Calculated properties

r2SCAN meta-GGA run on Ce6VO12 (#148) finished: density ρ = 6.51 g cm⁻³, energy relative to the most stable decomposition products = 45 meV per atom, atomization energy per atom = 6.87 eV/atom
r2SCAN meta-GGA run on melilite-type Ba2ZnGe2O7 finished: ΔEf = -2.38 eV/atom
r²SCAN, for the best-conducting or the mean polarisation run on Ga5Ge (#65) finished: lowest plasmon resonance energy (max-conductivity or avg. polarization) = 14.55 eV
HSE06 hybrid DFT run on Cs2SiP2 (Ibam) finished: atomic volume = 33.6 Å3/atom [experimental value: volume 32.66 Å³/atom (diffraction)]